Computed values

compound  space group  system  observed  method  result
MgO3Zn2  Pm  neutral missing Mg atom (site 2 of 2), 24-atom host supercell  MgO3Zn2 (alloy, P63mc): band gap 3.99 eV (film, optical transmission)  HSE06 hybrid DFT  computed width of the largest electronic gap close to EF 1.950 eV; computed energy of the lowest unoccupied state relative to the highest occupied state 0.280 eV; net μ_spin per cell 2 μB; largest atomic spin magnetic moment 0.563 μB
AuNb8  I4/mmm  (100) facet, thickness t = 19.3 Å  -  r2SCAN+SOC  WF 3.80 eV
hafnium germanate (HfGeO4)  I41/amd  -  -  MS2  ΔHf -2.80 eV atom⁻¹
BaLaPSe  R3m  -  -  r2SCAN meta-GGA  VRH shear modulus G 32.13 GPa; Hill-averaged Young's modulus 80.32 GPa; C11 94.82 GPa; C12 29.40 GPa; C13 36.12 GPa; C33 89.12 GPa